Computed values

DFT-PBEsol predicts that Sc2Fe3Al (R-3m, rhombohedral) has a highest spin polarisation of the phonon-limited conductivity along any direction of 0.00 %, an absolute value of the average spin polarisation of the phonon-limited current of 0.00 % and a smallest principal value of the phonon-limited resistivity tensor at 300 K of 49.64 uOhm cm.

DFT-r2SCAN predicts that Sc2CoGe2 (C2/m, monoclinic) has an ωp,mid/ωp,max (principal values) of 0.89, a solar absorptivity of a planar surface of 50 %, a luminous transmittance in daylight (10 nm film) of 28 %, a −Re(ε)/Im(ε) at a wavelength of 633 nm of 0.00, a spectral reflectance at 633 nm of 46 % and a reflectance difference between polarizations at 633 nm of 1 points.

DFT-r2SCAN gives Y3Sc2Al3O12 (Ia-3d) an average volume per atom of 11.7 A^3/atom. In the lab, it shows a volume of 11.55 Å³/atom (diffraction).

r2SCAN+U gives Ni3Fe2(SeO3)6·2H2O (P-1, triclinic) a bulk modulus of 46 GPa.

DFT-r2SCAN gives antiperovskite Ca3BiN (gap: own, wavelength: 589, thickness: 500) a computed offset of the absorption edge above Eg of 0.02 eV, a computed Kane energy EP of the lowest direct interband transition of 2.08 eV, an index of refraction at 589 nm of 3.31 and a birefringence (λ = 589 nm) of 0.000.

DFT-r2SCAN gives Ta2S (Pbcm, orthorhombic) a density of 12.41 g/cm^3, an energy above the lowest-energy combination of other phases of 27 meV per atom, an atomization energy per atom of 7.00 eV per atom and a N(EF) of 0.33 per eV per atom.

Meep, on r2SCAN predicts that Mg6GaGe2 (Immm, orthorhombic) has an ER of the wire-grid polarizer (WGP) at 365 nm of 38.7 dB and a TM transmittance of the wire-grid polarizer at 365 nm of 70 %.

anisotropic Eliashberg theory in r2SCAN predicts that Ti3AlC2 (P63/mmc) has a Tc (anisotropic Eliashberg, r2SCAN, any SOC correction included) of 0.0 K.